| formula | symmetry | case | method | remark | volume [Å³ per atom] | expt. |
|---|---|---|---|---|---|---|
| Cu$_{5}$Sn | R32 | - | GGA-PBEsol | - | 13 | - |
| Tl$_{2}$InBi$_{3}$ | P4/mmm | - | optB88-vdW | - | 33 | - |
| GdSiO | R-3m | - | MACE-MPA-0 (machine-learned potential) | - | 18 | - |
| Ga3In3P2Sb4 | Cm | - | r²SCAN | - | 29 | - |
| Ba$_{3}$Mg$_{4}$Zn$_{2}$Sb$_{6}$ | P31m | ε_[11$\bar{2}$0] = -0.8%, uniaxial | PET-MAD-S 1.6 (machine-learned potential) | - | 31 | - |
| MnPtO$_{3}$ | R$\bar{3}$ | - | r²SCAN | - | 11 | - |
| Cs3RuO4 | I4/mmm | - | r²SCAN | - | 23 | - |
| Ir2Ni2Cu2AlGa5 | I4mm | at 8 GPa | r²SCAN | - | 12 | - |
| C$_{4}$H$_{6}$O$_{2}$S$_{2}$ | P$\bar{1}$ | 3 GPa | PET-MAD-S 1.6+D3(BJ) (machine-learned potential) | - | 9 | C4H6O2S2 (P-1) at ambient pressure: volume = 10.92 Å³/atom (153 K, diffraction) |
| neptunium trichloride | P6$_{3}$/m | - | r²SCAN | - | 26 | volume = 25.36 Å³/atom (diffraction) |
| In$_{5}$P$_{2}$Bi$_{2}$Sb | C2 | biaxial ε$_{∥}$ = +0.75%, (001) plane | GGA-PBEsol | - | 32 | - |
| MoFeCa2O6 | P4/mmm | - | GGA-PBEsol | doubtful | 11 | MoFeCa2O6 (P21/c): volume = 11.52 Å³/atom (diffraction) |